Calculated properties

formula & space group & functional & result & observed \\
\hline
Cd1 Pd1 Y4 & F$\bar{4}$3m, #216 & DFT (r2SCAN) & G 27 GPa; elastic modulus (E) 69 GPa & - \\
scheelite-type CaMoO$_{4}$ & - & hybrid DFT (HSE06) & aa component of the lattice thermal conductivity tensor at room temperature (phonon Boltzmann equation, DFT-HSE06) 3.00 W/(m·K); HSE06 phonon thermal conductivity in the b direction at room temperature from Boltzmann transport theory 3.00 W/(m·K); HSE06 κ$_{ph}$(300 K) along the crystallographic c axis from the Peierls–Boltzmann equation 2.67 W/(m·K); κ-weighted median phonon MFP (HSE06, BTE, 300 K) 9.2 nm; mean lattice contribution to the thermal conductivity at room temperature with all elements monoisotopic (Boltzmann equation, HSE06) 2.93 W/(m·K); 4-phonon scattering normalised by total scattering for heat-transporting modes at room temperature (phonon Boltzmann equation, HSE06 hybrid DFT) 7.8 % & thermal conductivity = 3.95 W/(m K) (in the basal plane, 295 K, quoted from Flournoy and Brixner 1965), thermal conductivity = 3.8 W/(m K) (tetragonal, along c, 300 K) \\
Mo3 O8 Sr2 & P6$_{3}$mc, #186 & r2SCAN+U & calculated VBM–CBM gap 2.13 eV & - \\
Ge3 Sb3 Sc10 & P$\bar{6}$2m, #189 & DFT (r2SCAN) & average volume per atom 21.5 Å^3/atom & - \\